DFT results

monoclinic NaSbO2 [C2/c, #15] by DFT-r2SCAN => average volume per atom 15.3 Å³/atom
CoNi3 [P63/mmc] by MEAM (force field) => average volume per atom 11.0 Å³/atom
orthorhombic TiWSi4 [F222, #22] by optB88-vdW => average volume per atom 14.2 Å³/atom
tetragonal CsFe2SiAs [I4mm, #107] by DFT-PBEsol => average volume per atom 20.8 Å³/atom
Ge3Si [Cm] by PET-OMat-S (machine-learned potential) => average volume per atom 22.9 Å³/atom
orthorhombic Ta3MoWC5 [Imm2, #44] by DFT-PBE => average volume per atom 10.9 Å³/atom
rhombohedral GeSi2N4 [R3m, #160] by GFN1-xTB (tight binding) => average volume per atom 9.4 Å³/atom
fluorite-type Al2Cu [Fm-3m, #225] by DFT-PBEsol => average volume per atom 15.7 Å³/atom; vs expt.: Al2Cu (I4/mcm): volume 14.96 Å³/atom (diffraction)